Calculated properties

Ag3Mo (space group Fm-3m) by r²SCAN (remark: not the ground state; doubtful: the cell isn't fully relaxed; without LO-TO splitting) → ω_max(Γ) 149 1/cm
Li2AuAgSn2 (space group P-6m2) by PET-OMAD-S (machine-learned potential) (remark: without LO-TO splitting) → ω_max(Γ) 323 1/cm
orthorhombic ZrPtSi (space group Pnma, no. 62) by MACE-MPA-0 (machine-learned potential) (remark: without LO-TO splitting) → ω_max(Γ) 335 1/cm
rhombohedral Pb5Si3 (space group R3m, no. 160) by PET-OMat-S (machine-learned potential) (remark: without LO-TO splitting) → ω_max(Γ) 270 1/cm
RuRhAl2 (space group P4/mmm) by PBE (remark: without LO-TO splitting) → ω_max(Γ) 370 1/cm
2H-SiC (space group P63mc), -0.5% uniaxial strain along [11-20] by SevenNet-l3i5 (machine-learned potential) (remark: without LO-TO splitting) → ω_max(Γ) 789 1/cm [experimental value: unstrained SiC (3-layer polytype, F-43m): highest zone-centre phonon 795 cm⁻¹ (Raman)]
NiBr2, sheet by SevenNet-0 (machine-learned potential) (remark: without LO-TO splitting) → ω_max(Γ) 185 1/cm
cubic SiTi (space group Fm-3m, no. 225) by r²SCAN (remark: without LO-TO splitting) → ω_max(Γ) 399 1/cm
trigonal GaInSb2 (space group P3m1, no. 156) by PBEsol (remark: without LO-TO splitting) → ω_max(Γ) 204 1/cm
zinc-blende BP (space group F-43m, no. 216) by PBE+D3(BJ) (remark: without LO-TO splitting) → ω_max(Γ) 830 1/cm [experimental value: highest zone-centre phonon 794 cm⁻¹ (zinc blende, 300 K, Raman scattering)]
cubic Mo2Al (space group Fm-3m, no. 225) by PET-OMat-S (machine-learned potential) (remark: without LO-TO splitting) → ω_max(Γ) 382 1/cm
hexagonal Ga2TeSe (space group P-6m2, no. 187), at 4 GPa by LDA (remark: without LO-TO splitting) → ω_max(Γ) 321 1/cm